First-principles data

BaAuBi (space group P63/mmc), at 1 GPa by WC → calculated electronic band gap 0.00 eV
ScGaN2 (space group Cm), -2.25% biaxial strain in the (001) plane by DFT-LDA → calculated electronic band gap 1.80 eV
HfSSe (space group P3m1), +1.5% strain applied along the [0001] axis by PBE0@PBE → calculated electronic band gap 1.95 eV
CaH2GeO4 (space group I-42d), at 3 GPa by HSE06@PBE → calculated electronic band gap 6.33 eV
Be2YN2Cl (space group P-6m2) by HSE06 hybrid DFT → calculated electronic band gap 2.13 eV
W2MoS3Se3 (space group Cm), ε_biax = +1.6% in the (001) plane by mBJ → calculated electronic band gap 1.11 eV
NbNO (space group C2/m) by PBE0@PBE → calculated electronic band gap 3.66 eV [measured: NbNO (P21/c): optical gap 2.1 eV (at an unstated temperature, on a film)]
lithium tantalum niobium oxide (Li2TaNbO6) (space group R3) by DFT (PBE) → calculated electronic band gap 3.52 eV
HfVN2 (space group P-6m2), on the lattice of HfTaN2 by optB88-vdW → calculated electronic band gap 0.00 eV
AgCuIn2 intermetallic (space group Pmm2) by LDA (VWN) → calculated electronic band gap 0.00 eV
AgScO2 (space group I41/amd) by r2SCAN meta-GGA → calculated electronic band gap 0.68 eV [measured: AgScO2 (R-3m): optical gap 3.8 eV (powder, diffuse reflectance)]
MgZnSSe (space group P3m1), at 3 gigapascals by HSE06@PBE → calculated electronic band gap 3.14 eV
ordered Mg0.5Zn0.5Cl2 (space group C2/m) by PBEsol+D3 → calculated electronic band gap 4.67 eV
indium gallium aluminum antimonide (InGa3AlSb5) (space group R3m), ε_biax = +2% in the (0001) plane by revTPSS (remark: doubtful: so small a gap may close between the k-points) → calculated electronic band gap 0.06 eV
tin bismuth tantalum oxide (Sn2BiTaO6) (space group Pmm2) by DFT (PBE) → calculated electronic band gap 1.51 eV
wurtzite ZnSe (space group P6_3mc) by HSE06@PBE → calculated electronic band gap 2.43 eV [measured: band gap 2.8 eV (wurtzite)]